GeSi4 (C2/m), As substituting for Ge, 1 in 6 by PBE -> lattice parameter along the a axis 6.789 angstrom, length of lattice vector b 3.912 angstrom, c-axis lattice parameter 16.03 angstrom, mean distance between the dopant and its 4 nearest neighbours 2.445 angstrom, change in cell volume per atom -0.174 %
TaWS3Se (P3m1), neutral W vacancy, 24-atom cell, from the pure elements by r2SCAN+D3(BJ) -> formation energy 5.39 eV
(001) Ba1 S3 Se1 surface (P2_1/m, #11), thickness t = 13.6 Å by PBE0@PBE -> ionization energy 5.91 eV
Ag2 Al1 Mg1 (Fm-3m, #225) by PBEsol -> density of electronic states g(E) within roughly 0.2 eV on either side of the Fermi level 0.216 states/eV per atom, average vF 12.94 10⁵ m/s
O8 W3 Zr1 (P1, #1) by PBE -> average volume per atom 10.8 A^3/atom
Al1 Ga1 N2 (P3m1, #156), substitutional lead impurity at the gallium site (Pb_Ga), 1 in every 9 substituted by HSE06 -> calculated largest gap near EF 1.836 eV, calculated E_LUMO − E_HOMO 0.655 eV, cell spin magnetic moment 0.988 μB, maximum atom-resolved spin moment 0.203 μB
NaTh3 (Pm-3m), Zr substituting for Na, 1 in 8 by r²SCAN -> density of electronic states g(E) within roughly 0.4 eV on either side of the Fermi level 1.373 states/eV per atom
As1 Fe1 Li1 (P4/nmm, #129) by PBE -> density of electronic states g(E) within roughly 0.2 eV on either side of the Fermi level 0.599 states/eV per atom, spin polarization near EF -47.08 %, maximum atom-resolved spin moment 0.391 μB
L12 PtAu3 by WC -> density of electronic states g(E) within roughly 0.4 eV on either side of the Fermi level 0.443 states/eV per atom
Cr1 Mo2 N4 Ta1 (P3m1, #156), neutral missing chromium atom (v_Cr), supercell size: 32 atoms by PBEsol (remark: doubtful) -> average outward relaxation of the first-neighbor shell around the defect 0.053 angstrom, maximum change in position of a host atom 0.161 angstrom
willemite-II Si3N4, neutral missing nitrogen atom (v_N), supercell size: 28 atoms by PBE -> average outward relaxation of the first-neighbor shell around the defect -0.053 angstrom, maximum change in position of a host atom 0.078 angstrom
Al1 In3 O6 (R3, #146), neutral missing indium atom (v_In) (site 2 of 3), supercell size: 40 atoms by PBEsol -> cell spin magnetic moment 2.999 μB, maximum atom-resolved spin moment 0.407 μB
NaTlO2 (R-3m), Cl substituting for O, 1 in 14 by MACE-MPA-0 (machine-learned potential) -> substitutional energy 0.75 eV
SiGe (Pmma), (100) surface, 5.9 Å film, hydrogen-capped by PBE -> electron affinity χ 3.17 eV
Mg2SiGeO6 (R3) by PBE -> ΔE_mix vs. R32 MgGeO3 and R32 MgSiO3 -0.657 meV/atom
(11-20) Bi1 Se1 Te1 Tl1 surface (R3m, #160), thickness t = 4.4 Å by PBE0@PBE -> calculated bandgap 2.47 eV
S1 Se1 W1 (R3m, #160), 2D sheet, layer count 1 by LDA -> calculated bandgap 1.83 eV; vs observed: S1 Se1 W1 (R3m): optical gap 1.84 eV (film, 1 layer, photoluminescence band centre)
Hf1 N5 Ti4 (R-3m, #166), substitutional zirconium impurity at the hafnium site (Zr_Hf), 1 in every 4 substituted by PBEsol -> substitutional energy 0.00 eV
In1 Mg1 Ni2 (I4/mmm, #139) by PBE -> average volume per atom 14.8 A^3/atom
Au2 Li7 N3 (R-3m, #166) by PBE -> GH 38.57 GPa, Hill Young's modulus EH 96.96 GPa, C11 106.6 GPa, C12 29.77 GPa, C13 25.04 GPa, C33 269.4 GPa
Ag2 Al1 As2 Ga1 I2 (C2, #5) by PBEsol -> formation energy per atom -0.18 eV atom⁻¹
ScGeBiTe4 (R3m) by r²SCAN -> directionally averaged hole effective mass (harmonic mean) 0.208 m_e
AuCu3-type YIn3, neutral indium antisite on the yttrium site (In_Y), 32-atom supercell, In-rich conditions by AM05 (remark: doubtful: it includes the strain energy of another functional's geometry) -> formation energy 0.86 eV
AgCu2Al2 (R3m), Hg substituting for Al (next to 3 Ag, 6 Al and 3 Cu), 1 in 14 by PBE -> lattice parameter along the a axis 2.841 angstrom, c-axis lattice parameter 31.99 angstrom, mean distance between the dopant and its 12 nearest neighbours 2.866 angstrom, change in cell volume per atom 1.404 %